Q: What does r2SCAN meta-GGA give for intermetallic TiCuGa [P63/mmc]?
A: The net moment is 0.0 μB/atom.

Q: What does HSE06 hybrid DFT give for strontium sulfate [I41/a]?
A: The computed least direct gap is 8.17 eV.

Task: estimate the r2SCAN meta-GGA result for Li2CrVO4 (lithium chromium vanadium oxide) [P4122].
Answer: largest atomic moment 2.35 μB, magnetisation 0.17 T and lead of parallel spins over the best other order -79 meV per magnetic atom

Q: What does HSE06 hybrid DFT give for diborane [Cmce]?
A: The computed band gap is 5.8 eV.

Q: What does r2SCAN meta-GGA give for TcP2O7 [Pa-3]?
A: The energy of formation is -2.1 eV/atom.

Task: estimate the r2SCAN+U result for Co3Fe2F15 (cobalt iron fluoride) [C2/c].
Answer: density 3.86 g/cm³ and energy above competing phases 1 meV/atom

Q: What does r2SCAN meta-GGA give for LiTaMoO6 (lithium tantalum molybdenum oxide) [R3]?
A: The volume is 12 Å³/atom.

Task: estimate the r2SCAN meta-GGA result for intermetallic Cr2Be3Ga [R-3m].
Answer: energy of formation -0.1 eV/atom

Task: estimate the r2SCAN meta-GGA result for BaPbTi2O6 (barium lead titanium oxide) [Pmm2].
Answer: bulk modulus 92 GPa

Q: What does r2SCAN meta-GGA give for La3Pd3ZnP2 (lanthanum palladium zinc phosphide) [P63/mmc]?
A: The density is 7.29 g/cm³, the cohesive energy is 4.76 eV/atom and the states at Fermi level is 0.66 per eV per atom.

Task: estimate the r2SCAN meta-GGA result for intermetallic HfNi4Cu [F-43m].
Answer: volume 12 Å³/atom

Q: What does r2SCAN meta-GGA give for CaMn2P2 (calcium manganese phosphide) [P-3m1]?
A: The density is 3.61 g/cm³ and the cohesive energy is 4.05 eV/atom.

Q: What does r2SCAN meta-GGA give for Gd2B4C [Immm]?
A: The volume is 12 Å³/atom.

Q: What does r2SCAN meta-GGA give for PbHfF7 (lead hafnium fluoride) [P1]?
A: The volume is 15 Å³/atom.

Task: estimate the r2SCAN+U result for cobalt trifluoride [P1].
Answer: volume 15 Å³/atom
As measured, CoF3 (R-3c) has a volume of 12.09 Å³/atom (diffraction).

Q: What does r2SCAN+rVV10 give for Ba2CuO2I2 [P21/m]?
A: The largest atomic moment is 0.49 μB, the magnetisation is 0.00 T and the lead of parallel spins over the best other order is -90 meV per magnetic atom.